Simulation summary

compound	space group	system	experimental value	functional	remark	result
cubic Ga₂OY₆	Fm3̄m	-	-	TM	-	electronic DOS in a window of about ±0.2 eV centered on the Fermi energy 0.875 states/eV per atom
orthorhombic Cu₂Pt₆Zn	Fmmm	-	-	HSE06	-	electronic DOS in a window of about ±0.2 eV centered on the Fermi energy 0.499 states/eV per atom
TaSn2S6	R-3	+2.25% shear strain between [11-20] and [0001]	-	LDA	-	electronic DOS in a window of about ±0.2 eV centered on the Fermi energy 0.232 states/eV per atom
Ni3B2	Immm	-1% uniaxial strain along [001]	-	r2SCAN	-	electronic DOS in a window of about ±0.2 eV centered on the Fermi energy 0.381 states/eV per atom; elastic strain energy 0.625 meV atom⁻¹; uniaxial stress (+ tensile, − compressive) -2.071 GPa
Heusler Co₂MnSi	-	ε_biax = -0.8% in the (001) plane	unstrained Co2MnSi (L21, Fm-3m): ordered moment = 3.6 μB (for Mn)	PBEsol	-	electronic DOS in a window of about ±0.2 eV centered on the Fermi energy 0.303 states/eV per atom; mean magnitude of the group velocity on the Fermi surface 5.122 10⁵ m/s; spin polarization near the Fermi level 95.89 %; largest on-site spin moment 2.926 μB; elastic strain energy 1.328 meV atom⁻¹; average in-plane normal stress (+ tensile, − compressive) -2.537 GPa
rhombohedral CaCu₂Ga	R3̄m	-	-	PBEsol	-	electronic DOS in a window of about ±0.2 eV centered on the Fermi energy 0.429 states/eV per atom; mean magnitude of the group velocity on the Fermi surface 7.201 10⁵ m/s; GH 33.57 GPa; Young's modulus E in the Hill approximation 85.44 GPa; second-order elastic constant C11 168.3 GPa; second-order elastic constant C12 58.31 GPa
hexagonal CoNiSi	P6₃/mmc	-	-	LDA	doubtful: the average over energy may be far from the value at the Fermi level itself, and can even change the other way	electronic DOS in a window of about ±0.2 eV centered on the Fermi energy 0.722 states/eV per atom
hexagonal iron monoboride	P6̄m2	uniaxially strained by +1.5% along [11̄00], zero transverse strain	-	HSE12s	doubtful: the run may have ended in a false, metastable or unconverged electronic or spin state	electronic DOS in a window of about ±0.2 eV centered on the Fermi energy 0.291 states/eV per atom; mean magnitude of the group velocity on the Fermi surface 5.368 10⁵ m/s; elastic strain energy 2.999 meV atom⁻¹; uniaxial stress (+ tensile, − compressive) 8.086 GPa
trigonal Pd₂Zn₃	P3̄m1	(0001)-plane biaxial strain: +3%, cell clamped out of plane	-	LDA	-	electronic DOS in a window of about ±0.2 eV centered on the Fermi energy 0.370 states/eV per atom; elastic strain energy 24.21 meV atom⁻¹; average in-plane normal stress (+ tensile, − compressive) 8.037 GPa
tetragonal CdH₆Pb₂	I4/mmm	-	-	PBEsol	-	electronic DOS in a window of about ±0.2 eV centered on the Fermi energy 0.116 states/eV per atom
cubic AuF₆Rb₂Tl	Fm3̄m	keeping the Rb₂AgTlF₆ lattice	-	vdW-DF2	-	electronic DOS in a window of about ±0.2 eV centered on the Fermi energy 0.247 states/eV per atom
cubic Au₂GaMg	Fm3̄m	-	-	LAK	-	electronic DOS in a window of about ±0.2 eV centered on the Fermi energy 0.277 states/eV per atom; mean magnitude of the group velocity on the Fermi surface 11.60 10⁵ m/s
cubic PtTi₇	Fm3̄m	-	-	HSE06	doubtful: the average over energy may be far from the value at the Fermi level itself, and can even change the other way	electronic DOS in a window of about ±0.2 eV centered on the Fermi energy 1.015 states/eV per atom
tetragonal CoGeMn	I4mm	-	CoGeMn (hexagonal Ni2In-type, P63/mmc): ordered moment = 2.4 μB (for Mn, NMR)	AM05	-	electronic DOS in a window of about ±0.2 eV centered on the Fermi energy 0.772 states/eV per atom; mean magnitude of the group velocity on the Fermi surface 2.698 10⁵ m/s; spin polarization near the Fermi level -8.27 %; largest on-site spin moment 2.018 μB
tetragonal SnTaTi₂	P4₂/mmc	-	-	r2SCAN	-	electronic DOS in a window of about ±0.2 eV centered on the Fermi energy 1.553 states/eV per atom
trigonal Se₂Te₂WZr	P3̄m1	-	-	rev-vdW-DF2	-	electronic DOS in a window of about ±0.2 eV centered on the Fermi energy 0.531 states/eV per atom
Mn3Si	Pm-3n	-	Mn3Si (Heusler type, Fm-3m): ordered moment = 2 μB (for Mn, Mn I site, approximate)	PBEsol	-	electronic DOS in a window of about ±0.2 eV centered on the Fermi energy 1.387 states/eV per atom; spin polarization near the Fermi level 32.51 %; second-order elastic constant C11 449.6 GPa; second-order elastic constant C44 99.31 GPa; largest on-site spin moment 0.535 μB
tetragonal AsCu₃Se₄	I4̄2m	+1.8% shear, axes [100] and [001]	-	r2SCAN	-	electronic DOS in a window of about ±0.2 eV centered on the Fermi energy 0.258 states/eV per atom; elastic strain energy 0.767 meV atom⁻¹; τ 0.637 GPa
Hf2RhZn3	P4mm	on the lattice of Hf2RhAu3	-	PBEsol	-	electronic DOS in a window of about ±0.2 eV centered on the Fermi energy 0.867 states/eV per atom
orthorhombic O₅RuW	Amm2	-	-	PBEsol	-	electronic DOS in a window of about ±0.2 eV centered on the Fermi energy 0.245 states/eV per atom
tetragonal Co₃Ge₄La₂Ru	P4̄m2	-	-	SCAN	-	electronic DOS in a window of about ±0.2 eV centered on the Fermi energy 0.566 states/eV per atom; spin polarization near the Fermi level 13.55 %; largest on-site spin moment 0.929 μB
tetragonal AuNb₈	I4/mmm	-	-	OFR2	-	electronic DOS in a window of about ±0.2 eV centered on the Fermi energy 0.907 states/eV per atom
AuPd4Sb	R-3m	-	-	PBEsol	-	electronic DOS in a window of about ±0.2 eV centered on the Fermi energy 0.384 states/eV per atom; second-order elastic constant C11 168.2 GPa; second-order elastic constant C12 123.8 GPa; second-order elastic constant C13 126.7 GPa; second-order elastic constant C33 152.2 GPa; second-order elastic constant C44 -0.13 GPa
Zr2WAl	P4/mmm	-	-	r2SCAN	-	electronic DOS in a window of about ±0.2 eV centered on the Fermi energy 0.529 states/eV per atom; mean magnitude of the group velocity on the Fermi surface 4.641 10⁵ m/s; GH 60.40 GPa; Young's modulus E in the Hill approximation 157.5 GPa; second-order elastic constant C11 212.7 GPa; second-order elastic constant C12 106.7 GPa
Rb4PtAs2	R-3m	at 6 GPa	-	PBEsol	-	electronic DOS in a window of about ±0.2 eV centered on the Fermi energy 0.821 states/eV per atom
PdNiInSn	P4mm	-1.2% uniaxial strain along [001]	-	r2SCAN	-	electronic DOS in a window of about ±0.2 eV centered on the Fermi energy 0.362 states/eV per atom; mean magnitude of the group velocity on the Fermi surface 6.886 10⁵ m/s; elastic strain energy 1.206 meV atom⁻¹; uniaxial stress (+ tensile, − compressive) -1.811 GPa
NbW2S3Te3	Cm	+2.4% biaxial strain in the (100) plane, other dimensions held	-	HSE06+D3(BJ)	-	electronic DOS in a window of about ±0.2 eV centered on the Fermi energy 0.245 states/eV per atom
orthorhombic Pd₂YZn	Pmma	keeping the YNi₂Zn lattice	-	OFR2	-	electronic DOS in a window of about ±0.2 eV centered on the Fermi energy 0.482 states/eV per atom
trigonal Co₄Fe₃Mn₃	P3m1	-	-	HSEsol	-	electronic DOS in a window of about ±0.2 eV centered on the Fermi energy 0.314 states/eV per atom; spin polarization near the Fermi level -23.92 %; largest on-site spin moment 3.919 μB
cubic AlAuHfPd	F4̄3m	-	-	HISS	-	electronic DOS in a window of about ±0.2 eV centered on the Fermi energy 0.309 states/eV per atom; mean magnitude of the group velocity on the Fermi surface 7.713 10⁵ m/s; GH 21.13 GPa; Young's modulus E in the Hill approximation 60.80 GPa; second-order elastic constant C11 183.0 GPa; second-order elastic constant C12 156.0 GPa
tetragonal FeHf₃Ir₂	P4/mmm	-	-	r2SCAN	doubtful	electronic DOS in a window of about ±0.2 eV centered on the Fermi energy 0.539 states/eV per atom
orthorhombic F₂MnO₂Zn	Cmmm	-	-	HSE06	-	electronic DOS in a window of about ±0.2 eV centered on the Fermi energy 0.128 states/eV per atom; spin polarization near the Fermi level 99.96 %; largest on-site spin moment 3.053 μB